Simulation summary

willemite-II trisilicon tetranitride, -2% strain applied along the [111] axis / DFT-r2SCAN / strain-induced change in total energy 6.634 meV atom⁻¹ / stress along the uniaxial loading direction (positive for tension) -11.21 GPa
monoclinic PdNi₃GeSi₃ (Pm, #6) / DFT-PBEsol / atomic volume 12.9 Å³/atom
Pt2Mo-type VNi₂ (Immm, #71), ε_biax = -1.5% in the (100) plane / MS2 (remark: doubtful: the average over energy may be far from the value at the Fermi level itself, and can even change the other way) / density of states N(E) averaged over approximately EF ± 0.2 eV 0.870 states/eV per atom
hexagonal PbCdSe₂ (P-6m2, #187) / rev-vdW-DF2 / density of states N(E) averaged over approximately EF ± 0.2 eV 0.360 states/eV per atom
monoclinic BiSbTe₄ (C2/m, #12) / DFT-PBEsol / atomic volume 31.4 Å³/atom
rhombohedral ordered Si₀.₅Ge₀.₂₅Sn₀.₂₅ (R3m, #160), ε_biax = -3% in the (10-10) plane / GFN1-xTB (tight binding) / atomic volume 23.7 Å³/atom
orthorhombic ordered Ta₀.₇₅Nb₀.₂₅C (Cmmm, #65) / PET-MAD-S 1.6 (machine-learned potential) / atomic volume 11.1 Å³/atom
trigonal ordered Sn₀.₂₅Si₀.₂₅Ge₀.₅ (P31m, #157), ε_biax = +1.5% in the (0001) plane / DFT-PBEsol / atomic volume 25.4 Å³/atom
trigonal ordered GaSe₀.₇₅S₀.₂₅ (P3m1, #156) / PET-MAD-S 1.6+D3(BJ) (machine-learned potential) / GH 21.47 GPa / Young's modulus (Voigt–Reuss–Hill average) 53.76 GPa / second-order elastic constant C11 105.1 GPa / second-order elastic constant C12 29.18 GPa / second-order elastic constant C13 10.91 GPa / second-order elastic constant C33 45.90 GPa
tetragonal ordered Sn₀.₁Si₀.₄Ge₀.₅ (I-4, #82) / PET-MAD-S 1.6 (machine-learned potential) / lowest zone-centre optic mode frequency (negative when imaginary) 97.85 cm^-1
tetragonal Y₃Si₆N₁₁ (P4bm, #100), ε_biax = -1.5% in the (001) plane / MACE-MPA-0+D3(BJ) (machine-learned potential) / strain-induced change in total energy 6.195 meV atom⁻¹ / average of the two in-plane principal stresses (tension taken as positive) -5.750 GPa
half-Heusler TaFeSb (F-43m), +3% uniaxial strain along [110], other dimensions held / GLLB-SC / electron effective mass m* 0.39 mₑ
monoclinic Sn₂SiS₄ (P2₁/c, #14), +4.5% strain applied along the [010] axis / rev-vdW-DF2 / theoretical direct band gap 1.901 eV; vs experiment: unstrained Sn2SiS4 (monoclinic, P21/c): band gap 2.0 eV
MnCo (P4/mmm) / DFT-PBEsol / net spin moment 0.00 Bohr magnetons per atom
hexagonal NbSSe (P-6m2, #187), ε_biax = +0.75% in the (0001) plane / PBE+D3(BJ) / theoretical energy gap 0.00 eV
trigonal TiCoNi₂Al₂ (P3m1, #156), ε_biax = +3% in the (0001) plane / WC / atomic volume 12.6 Å³/atom
WReS2Te2 (P3m1) / PBE+D3(BJ) / density of states N(E) averaged over approximately EF ± 0.2 eV 0.438 states/eV per atom
orthorhombic ordered Si₀.₅Ge₀.₅O₂ (Cmmm, #65) / DFT-PBE / formation enthalpy -2.09 eV per atom
TaVO5 (P21/m), +2.4% shear strain between [100] and [010] / PBE+D3(BJ) (remark: doubtful: the cell may not be fully relaxed) / mean NN distance 1.792 Å / first-shell O bond distance (max.) 2.112 Å
orthorhombic ditantalum pentoxide (Cmmm, #65), +3% strain applied along the [001] axis / HSE06@PBE / theoretical direct band gap 4.253 eV; vs experiment: unstrained Ta2O5 (Amm2): band gap 4.0 eV (powder, diffuse reflectance)
tetragonal strontium tin oxide (I4/mcm, #140) / MACE-MPA-0 (machine-learned potential) / lowest zone-centre optic mode frequency (negative when imaginary) -85.61 cm^-1
CdZn3O4 (R3m), +1.5% biaxial strain in the (0001) plane / DFT-PBEsol / strain-induced change in total energy 3.418 meV atom⁻¹ / average of the two in-plane principal stresses (tension taken as positive) 2.907 GPa
theta-Ga2Cu (P4/mmm) / DFT-PBEsol / a-axis lattice constant 4.106 Å / unit-cell parameter c 2.859 Å / volumetric mass density 6.993 g/cm3 / mean NN distance 2.502 Å; vs experiment: a = 2.83, c = 5.839 Å (diffraction)
CoCu (P-6m2) / AM05 / density of states N(E) averaged over approximately EF ± 0.2 eV 1.091 states/eV per atom / average electron speed at the Fermi level 2.977 10⁵ m/s / spin polarization near the Fermi level -67.15 % / maximum spin magnetic moment on a single atom 1.565 μ_B